DFT results

formula & symmetry & system & measured & functional & remark & V/N [Å^3/atom] \\
\hline
Al$_5$Ag & Pmmn, no. 59 & under an applied pressure of 1.5 GPa & - & GGA-PBEsol & - & 16.2 \\
ordered PtS$_{0.75}$Se$_{0.75}$Te$_{0.5}$ & Pm, no. 6 & under uniaxial strain of -0.8% in the [010] direction & - & PET-OMat-S (machine-learned potential) & doubtful: it relaxed to a cell whose proportions differ from the given one's by over 8% & 23.8 \\
ordered Sc$_{0.875}$In$_{0.125}$N & Cmmm, no. 65 & - & - & DFT-LDA & - & 11.1 \\
praseodymium oxybromide & P4/nmm, no. 129 & - & volume 20.59 Å³/atom (293 K, diffraction) & GGA-PBE & - & 23.7 \\
ilmenite-type silver antimonate & - & - & AgSbO3 (Fd-3m): volume 13.44 Å³/atom (298 K, diffraction) & CHGNet 0.3.0 (machine-learned potential) & - & 14.4 \\
ScGeSbTe$_4$ & I$\bar{4}$m2, no. 119 & -0.75% (001) biaxial strain & - & PET-OMAD-S (machine-learned potential) & - & 29.0 \\
ordered Hf$_{0.5}$Zr$_{0.5}$Si$_{0.5}$Ge$_{0.5}$ & Pm, no. 6 & - & - & MACE-MPA-0 (machine-learned potential) & - & 17.9 \\
zinc metasilicate & C2/m, no. 12 & under uniaxial strain of -0.75% in the [010] direction & unstrained ZnSiO3 (C2/c): volume 11.05 Å³/atom (diffraction) & rigid-ion Morse (force field) & doubtful: it relaxed to a cell whose proportions differ from the given one's by over 8% & 10.8 \\
B20 CoGe & P213 & at 5 GPa & - & r²SCAN & - & 11.7 \\
Cu5NiSn2 & Amm2 & at 5 GPa & - & GGA-PBEsol & - & 13.1 \\
Sr2ZrRuO6 & P4/mcc & - & - & GGA-PBE & - & 13.3 \\
aluminum nitride & P$\bar{6}$m2, no. 187 & - & AlN (P63mc): volume 10.43 Å³/atom (diffraction) & DFT-LDA & - & 11.2 \\